Computed values

formula	space group	case	measured	method	remark	result
α-BiF3	-	-	-	PBE	without LO-TO splitting	highest-frequency Γ mode without LO–TO splitting 331 1/cm
Ti2CoAl	P4/mmm	-	-	BLYP	doubtful: it includes the strain energy of another functional's geometry	E_form -0.29 eV atom⁻¹
PtO2	-	ultrathin sheet, biaxial in-plane strain ε = +1.6%	-	PW91	-	lowest q = 0 optical phonon frequency ν_opt (minus sign if imaginary) 460.6 1/cm
HfS2	P63mc	-	-	HSE06@PBE	-	theoretical smallest direct gap 2.893 eV
GeSiN2O	P21	-2% uniaxial strain along [010]	-	PBE	-	strain-induced change in total energy 4.519 meV/atom; uniaxial normal stress (compression negative) -5.021 GPa
AgLiB2H8	P3m1, trigonal	-	-	GW (G0W0@PBE)	-	theoretical band gap 5.50 eV
Cd3ZnSe4	I-42m, tetragonal	under uniaxial strain of -1.6% in the [110] direction	-	LDA	-	strain-induced change in total energy 0.658 meV/atom; uniaxial normal stress (compression negative) -0.605 GPa
bcc Ba	-	-	volume = 62.50 Å³/atom (5 K, diffraction)	PET-MAD-S 1.6 (machine-learned potential)	-	volume 63.0 Å^3/atom
NbTi3O8	P2/m	+2% biaxial strain in the (010) plane	-	r2SCAN	-	volume 11.1 Å^3/atom
ZrSeTe	P-6m2, hexagonal	-	-	LDA	-	mean density of states in a window of roughly ±0.2 eV centred on EF 0.420 states/eV per atom
Cd6S3Se2Te	P31m, trigonal	under uniaxial strain of +3% in the [1-100] direction	-	PET-OMAD-S (machine-learned potential)	-	strain-induced change in total energy 3.002 meV/atom; uniaxial normal stress (compression negative) 1.226 GPa
Si7C6Ge	Cm, monoclinic	-	-	GFN1-xTB (tight binding)	-	mean density of states in a window of roughly ±0.4 eV centred on EF 0.119 states/eV per atom
rock-salt PbS	-	-	band gap = 0.41 eV (cubic, 298 K)	LDA	-	theoretical band gap 0.36 eV
rock-salt InN	Fm-3m	-	InN (P63mc): Debye temperature = 660 K (calorimetric, fit over narrow temperature range, heat capacity Debye fit)	r2SCAN	-	isotropic Poisson ratio (VRH) 0.260; vL (polycrystal) 6.229 km/s; speed of sound (shear waves, polycrystal) 3.550 km/s; Debye temperature (elastic) 503.8 K
CdB2I8	P-3m1	-	-	PBE+D3(BJ)	-	volume 40.4 Å^3/atom
CuAu-ordered Ga2SbAs	P-4m2, tetragonal	+1.6% equibiaxial strain in (100)	-	AM05	-	volume 26.3 Å^3/atom
Au2O3	Fdd2, orthorhombic	ε = +2.4% along [001], all other strain components zero	-	PBEsol	-	theoretical smallest direct gap 1.143 eV
Mg3ZnO4	P4/mmm	-3.6% uniaxial strain along [001], other dimensions held	-	PBE	-	mean nearest-neighbour distance 2.050 Å; shortest O–neighbor distance in the first coordination shell 2.033 Å; first-shell O bond distance (max.) 2.137 Å
TaMoS2Se2	P3m1	-	-	PBE+D3(BJ)	-	volume 19.3 Å^3/atom
WMoS2Te2	P-6m2	-	-	r2SCAN	doubtful: it includes the strain energy of another functional's geometry	E_form -0.51 eV atom⁻¹
WSTe	P-6m2, hexagonal	-	-	optB86b-vdW	-	volume 21.4 Å^3/atom
TiBa3O5	I4/mcm, tetragonal	-	-	PBEsol	-	electron effective mass m* 1.35 mₑ
TiO2	Pa-3, cubic	same cell size and shape as SnO2	unstrained TiO2 (anatase, I41/amd): smallest direct gap = 3.5 eV	GW (G0W0@PBE)	-	theoretical smallest direct gap 2.275 eV
AlInSe3	P6_3/mmc, hexagonal	-	-	revPBE+D3(BJ)	doubtful	mean density of states in a window of roughly ±0.2 eV centred on EF 0.011 states/eV per atom